According to GGA-PBEsol, the $\mathrm{Ge_{i}}^{0}$ defect in Si$_6$C$_5$Ge [Pmm2] (vs. pure elements, 48 atoms/cell) has an E$_f$ of 4.70 eV.

At the GGA-PBEsol level, Au$_3$CuSn$_4$ [C2/m] shows an a of 13.08 Å, a lattice constant b of 4.305 Å, a lattice constant c of 7.386 Å, a mass density of 10.91 g/cm^3, an average nearest-neighbor distance of 2.716 Å and a lattice parameter β (conventional cell) of 124.3 degrees.

As measured, CdTe (zinc blende, F-43m) has an electron affinity of 4.28 eV (300 K). According to LAK, CdTe (110) (t$_{film}$ = 11.7 Å) has an electron affinity χ of 3.81 eV.

At the GGA-PBE level, the $\mathrm{V_{Ti}}^{0}$ defect (site 1 of 3) in Ti$_5$Nb$_2$N$_7$ [C2/m] (vs. pure elements, 42 atoms/cell) shows an E$_f$ of 2.37 eV.

According to DFT-LDA, Ge$_3$Si$_3$N$_8$ [Pm] has an average volume per atom of 11.0 Å3/atom.

When VB2 (P6/mmm) is measured, the work function is 3.88 eV. At the GGA-PBE level, AlB2-type VB$_2$ (11$\bar{2}$0) [P6/mmm] (t$_{film}$ = 6.0 Å) shows an E$_{vac}$ − E$_F$ of 5.32 eV.

At the PET-MAD-S 1.6 (machine-learned potential) level, the $\mathrm{H_{i}}^{0}$ defect in Pt$_2$Sn$_3$ [P6$_3$/mmc] (supercell size: 30 atoms, chemical potential limit: Pt-rich) shows an E$_f$ of 0.84 eV.

According to HSE06@PBE, rhombohedral GeTe (11$\bar{2}$0) (t$_{film}$ = 6.2 Å) has an IP of 4.90 eV.

According to GGA-PBEsol, a (10-10) film of BaMg2 (about 11 Å thick, with In for the outermost Mg) has a near-Fermi-level density of states (DOS, window half-width ≈ 0.2 eV) of 0.932 states/eV per atom.

According to GGA-PBEsol, Cd$_2$InGa$_3$S$_8$ [C2] has an average volume per atom of 23.2 Å3/atom.

At the GGA-PBE level, Rh$_2$SiGe (010) [Pmc2$_1$] (t$_{film}$ = 6.4 Å) shows an E$_{vac}$ − E$_F$ of 4.21 eV.

At the DFT-LDA level, Fe$_2$Co$_4$Ni [C2/m] shows a theoretical energy gap of 0.00 eV.

According to GGA-PBE, Cu3Au-type PtNi$_3$ has an average volume per atom of 12.2 Å3/atom.

In experiments on Ca2CuO3 (Immm), the volume is 12.56 Å³/atom (diffraction). At the DFT-LDA level, Ca2CuO3 [Immm] shows an average volume per atom of 11.8 Å3/atom.

At the SevenNet-l3i5 (machine-learned potential) level, Cd$_2$HgZnS$_4$ [Amm2] shows a formation energy of -0.54 eV/atom.

According to r²SCANh, the (010) surface of Cs2AuCuO2 [C2/m] (11.6 Å film) has an IP of 2.71 eV.

Measurements on ZnTe (P63mc) find an optical gap of 3.13 eV (nanostructure, 1.5 nm, (11-20) face, UV-Vis absorption). At the HSE06@PBE level, wurtzite ZnTe (11$\bar{2}$0) [P6$_3$mc] (t$_{film}$ = 12.8 Å) shows a theoretical energy gap of 2.71 eV.

According to HSE, Ti substituting for Zr in ZrSeF2 [P4/mmm] (1 in 8) has a theoretical largest energy gap near the Fermi level of 0.875 eV and a theoretical highest occupied to lowest unoccupied eigenvalue gap of 0.875 eV.

According to MACE-MPA-0+D3(BJ) (machine-learned potential), the $\mathrm{As_{N}}$ defect (next to 1 Al and 3 Ga) in GaAlN$_2$ [Pmn2$_1$] (1 out of 16) has a substitution energy of 4.04 eV.

According to PET-MAD-S 1.6+D3(BJ) (machine-learned potential), TiSiC$_2$ [R3m] has a Hill shear modulus of 100.9 GPa, a modulus of elasticity (Hill average) of 256.8 GPa, an elastic stiffness constant C$_{11}$ of 373.2 GPa, an elastic stiffness constant C$_{12}$ of 99.75 GPa, an elastic stiffness constant C$_{13}$ of 92.63 GPa and an elastic stiffness constant C$_{33}$ of 375.7 GPa.

At the PET-OMat-S (machine-learned potential) level, RbCdBr3 [Pm-3m] shows a longitudinal sound speed in the polycrystalline material of 3.041 km s⁻¹, a transverse acoustic velocity v$_T$ in polycrystalline form of 1.563 km s⁻¹ and a Debye temperature (elastic) of 159.6 K.

According to PET-OMat-S (machine-learned potential), Nb3MoCN2 [I4mm] (remark: without LO-TO splitting) has a highest phonon wavenumber at q = 0 (without LO–TO splitting) of 646 cm⁻¹.

At the SevenNet-l3i5 (machine-learned potential) level, Ag$_2$NiSn [Pmn2$_1$] shows an incompressibility of 104 GPa.

At the GGA-PBE level, the (010) surface of YScInN3 [Imm2] (9.5 Å film) shows an electron affinity χ of 2.61 eV.